First-principles data

Q: What does DFT-HSE06 give for a Sb atom occupying a Se lattice site (14-fold site) in La4N2Se3 (C2/c) (1 in every 12 substituted)?
A: The theoretical widest gap near the Fermi level is 0.821 eV, the theoretical gap between filled and empty levels is 0.736 eV, the net spin moment of the cell is 1 μB and the largest spin moment on one atom is 0.470 μB.

When undoped YZnAsO (P4/nmm) is measured, the band gap is 1.9 eV (optical).
Q: What does DFT-HSE06 give for the neutral Y vacancy in YZnAsO (R-3m) (32-atom simulation cell)?
A: The theoretical widest gap near the Fermi level is 1.741 eV and the theoretical gap between filled and empty levels is 0.000 eV.

Measurements on undoped AgAlTe2 (chalcopyrite, I-42d) find a band gap of 2.2 eV.
Task: estimate the DFT-HSE06 result for As substituting for Al in AgAlTe2 (I-42d) (1 in 8).
Answer: theoretical widest gap near the Fermi level 1.652 eV and theoretical gap between filled and empty levels 1.652 eV

Task: estimate the DFT-PBEsol result for Al5NP4 (I-4).
Answer: theoretical widest gap near the Fermi level 1.358 eV and theoretical gap between filled and empty levels 1.358 eV

Q: What does r²SCANh give for Na2SnBr4 (Cmmm)?
A: The theoretical widest gap near the Fermi level is 3.461 eV and the theoretical gap between filled and empty levels is 3.461 eV.

Task: estimate the DD-RSH-CAM result for a neutral Pt-on-Ti antisite (site 2 of 2) in Ti4Pt4GeSi3 (I-42m) (24-atom simulation cell).
Answer: theoretical widest gap near the Fermi level 0.545 eV and theoretical gap between filled and empty levels 0.000 eV

Task: estimate the DFT-HSE06 result for an In atom occupying a Zn lattice site in Sr2ZnTe2F2 (P-4m2) (1 in every 4 substituted).
Answer: theoretical widest gap near the Fermi level 1.374 eV and theoretical gap between filled and empty levels 0.000 eV

Task: estimate the r²SCANh result for a P atom occupying an O lattice site (site 4 of 4) in SrCaTi2O6 (Pmc2_1) (1 in every 24 substituted).
Answer: theoretical widest gap near the Fermi level 1.554 eV, theoretical gap between filled and empty levels 1.554 eV, net spin moment of the cell 1 μB and largest spin moment on one atom 0.457 μB